- Sn4S5Se3 (P3m1), +0.8% biaxial strain in the (0001) plane: HSE06@PBE calculated minimum direct band gap 1.614 eV [measured: unstrained SnS1.25Se0.75 (alloy, P-3m1): optical gap 1.71 eV (300 K, piezoreflectance)]
- half-Heusler ErNiSb (F-43m), -0.75% biaxial strain in the (001) plane: r2SCAN average Fermi velocity 1.182 10⁵ m/s, highest spin magnetic moment among all atomic sites 2.887 Bohr magnetons